Computed values

Crystal  Space group  System  Theory  Remark  Result  measured
YCr2CdO6  Pm, #6  -  PBE+U  -  lattice constant a 5.310 Å; lattice constant b 7.704 Å; lattice constant c 5.467 Å; β of the conventional cell 90.50 °  -
Ba2ZrSnO6  P4/mmm, #123  -  rigid-ion Morse (force field)  -  shear modulus (Hill average) 99.09 GPa; Young's modulus (Hill average) 248.2 GPa; elastic constant C11 324.9 GPa; elastic constant C12 88.78 GPa; elastic constant C13 90.35 GPa; elastic constant C33 315.0 GPa  -
ordered HfS0.5Se1.5  P-3m1, #164  P-3m1 configuration, 25% heteroatomic pairs  PET-OMat-S+D3(BJ) (machine-learned potential)  -  lowest optical phonon at the zone centre (negative if imaginary) 17.92 cm⁻¹  -
Li2MnSiO4 (lithium manganese silicate)  Fmm2, #42  (100) plane strained biaxially by +0.5%  PBEsol  -  longest distance from O to its first shell of neighbours 1.653 Å; strain normal to the (100) plane -0.359 %  -
RbCaBr2I  Pmma, #51  -1.2% uniaxial deformation along [001]  PET-OMat-S+D3(BJ) (machine-learned potential)  -  energy relative to the unstrained cell 0.409 meV/atom; uniaxial stress, positive in tension -0.287 GPa  -
ScCrGe2  Cmcm, #63  cell parameters taken from YCrGe2  PBEsol  -  magnetic moment 0.55 μB per atom  -
ScIn3O6  P-3m1  +1.6% uniaxial strain along [11-20], other dimensions held  LDA  -  calculated smallest direct gap 1.014 eV  -
W3MoS2Te6  Pm  at 1 GPa  PBE+D3(BJ)  -  longest distance from S to its first shell of neighbours 2.412 Å; change in volume -2.095 %  -
NbP (niobium phosphide)  I4_1md, #109  -  LDA  -  volume 15.3 Å³ per atom  -
RuCoSi4  R-3m, #166  -  SevenNet-l3i5 (machine-learned potential)  -  lowest optical phonon at the zone centre (negative if imaginary) 78.78 cm⁻¹  -
ordered In0.5Ga0.5Se  -  two-dimensional crystal  r2SCAN  doubtful  ionization energy 6.12 eV  -
HfZrSeS3O2  -  two-dimensional crystal, in-plane strain: +2%, biaxial  PBEsol  doubtful  electron affinity 4.22 eV  -
6H-silicon carbide  -  under biaxial strain of +2% in the (0001) plane, other dimensions fixed  HSE06@PBE  -  calculated smallest direct gap 4.165 eV  unstrained SiC (3C, F-43m): smallest direct gap 6.0 eV (298 K)
AgCuAuSn  F-43m, #216  -  LDA  -  formation energy 0.04 eV per atom  -
ordered Hf0.75Ti0.25O2  Amm2, #38  -  r2SCAN  doubtful: it includes the strain energy of another functional's geometry  formation energy -3.70 eV per atom  -
GeSi3C4  Cm  -  PBEsol  -  hole mass (harmonic mean over directions) 0.660 m_e  -
Pb3SnO  Pm-3m  -  MACE-MPA-0 (machine-learned potential)  -  volume 26.1 Å³ per atom  -
AlBP2  R3m  -  PW91  -  volume 16.2 Å³ per atom  -
ordered SnW0.5Mo0.5S4  Pmm2, #25  -  r2SCAN+rVV10  -  density of states within about 0.4 eV of the Fermi level 0.325 states/eV per atom  -
CoNiCu  Imm2, #44  -  EAM (force field)  -  bulk modulus 162 GPa  -
hcp Co  P63/mmc  -  PET-OMat-S (machine-learned potential)  -  shear modulus (Hill average) 93.19 GPa; Young's modulus (Hill average) 231.8 GPa; elastic constant C11 285.4 GPa; elastic constant C12 100.9 GPa; elastic constant C13 65.54 GPa; elastic constant C33 320.6 GPa  shear modulus 76.5 GPa, Young's modulus 211 GPa (hcp), C11 307 GPa (hcp), C12 165 GPa (single crystal, 300 K), C13 102.1 GPa (hcp), C33 358.1 GPa (hcp, single crystal, 298 K)
Li5Co2Fe5O12  C2, #5  -  PBE+U  -  volume 9.4 Å³ per atom  -
GeTiO4  P-4m2, #115  cell parameters taken from GeSnO4  B3LYP  -  calculated band gap 3.35 eV  -
LaScY2O6  P3m1, #156  -  PBE  -  calculated band gap 3.49 eV  -
WRu  P4/mmm, #123  -  RPBE  -  density of states within about 0.2 eV of the Fermi level 1.021 states/eV per atom; mean Fermi velocity 5.769 10⁵ m/s  -
CuZnO2  P3m1, #156  -  SevenNet-l3i5 (machine-learned potential)  -  bulk modulus 110 GPa  -
TaVN2  P-6, #174  -0.75% uniaxial deformation along [1-100]  SevenNet-0 (machine-learned potential)  -  energy relative to the unstrained cell 0.086 meV/atom; uniaxial stress, positive in tension -0.448 GPa  -
CSi7  R3, #146  -  PBE  -  density of states within about 0.2 eV of the Fermi level 0.133 states/eV per atom  -
Ba2ZnAs2  Ibam  -  PBEsol  -  volume 29.6 Å³ per atom  volume 30.14 Å³/atom (200 K, diffraction)
LaYO3 (lanthanum yttrium oxide)  P3m1, #156  -  PBEsol  -  volume 14.6 Å³ per atom  -
Ge3SnO8  C2/m  -  r2SCAN  -  hole mass (harmonic mean over directions) 1.353 m_e  -
Ti2Ga2SnGe  P4mm  -  LDA  -  density of states within about 0.2 eV of the Fermi level 0.657 states/eV per atom  -